Calculations on BiF5 [I4/m] with GW (G₀W₀@r²SCAN) yield a calculated least direct gap of 5.95 eV, a quasiparticle weight at valence top of 0.72, a quasiparticle weight at conduction bottom of 0.81, a calculated band gap with spin-orbit coupling of 5.72 eV and a calculated least direct gap with spin-orbit coupling of 5.97 eV.
Calculations on monoclinic Pb(NH<sub>3</sub>)<sub>2</sub>Cl<sub>2</sub> [C2/m, no. 12] with r²SCAN+rVV10 yield a calculated least direct gap of 3.89 eV and a calculated band gap with spin-orbit coupling of 3.15 eV.
With HSE06, we obtain for rock-salt YN [Fm-3m] a calculated least direct gap of 1.56 eV and a calculated band gap with spin-orbit coupling of 1.08 eV. Measurements on YN (Fm-3m) find a smallest direct gap of 1.45 eV (powder, optical absorption edge) and a band gap of 1.5 eV.
Calculations on tetragonal La<sub>5</sub>AuSe<sub>8</sub> [I-4, no. 82] with HSE06 yield a calculated least direct gap of 2.11 eV, a calculated band gap with spin-orbit coupling of 1.47 eV and a calculated least direct gap with spin-orbit coupling of 2.05 eV.
With HSE06, we obtain for Sr3Co2O6 [C2/m] a calculated least direct gap of 2.79 eV.
With HSE06, we obtain for monoclinic (C<sub>2</sub>H<sub>5</sub>N<sub>4</sub>)(NO<sub>3</sub>) [Cc, no. 9] a calculated least direct gap of 5.54 eV and a calculated band gap with spin-orbit coupling of 5.46 eV.
Calculations on monoclinic Ba<sub>4</sub>As<sub>2</sub>BrCl [P2/m, no. 10] with HSE06 yield a calculated least direct gap of 1.71 eV and a calculated band gap with spin-orbit coupling of 1.68 eV.
Calculations on monoclinic CsPb(BF<sub>4</sub>)<sub>3</sub> [Cm, no. 8] with HSE06 yield a calculated least direct gap of 8.54 eV, a calculated band gap with spin-orbit coupling of 7.26 eV and a calculated least direct gap with spin-orbit coupling of 7.26 eV.
Calculations on monoclinic Mn<sub>3</sub>FeCl<sub>8</sub> [C2/m, no. 12] with HSE06 yield a calculated least direct gap of 3.67 eV.
Calculations on trigonal RbKThBr<sub>6</sub> [P-31c, no. 163] with HSE06 yield a calculated least direct gap of 5.72 eV, a calculated band gap with spin-orbit coupling of 5.59 eV and a calculated least direct gap with spin-orbit coupling of 5.60 eV.
Calculations on cubic NdN [Fm-3m, no. 225] with HSE06 (remark: 4f levels left out) yield a calculated least direct gap of 0.71 eV.
With HSE06, we obtain for orthorhombic Ag<sub>2</sub>Ni<sub>3</sub>(HPO<sub>4</sub>)(PO<sub>4</sub>)<sub>2</sub> [Ima2, no. 46] a calculated least direct gap of 3.70 eV.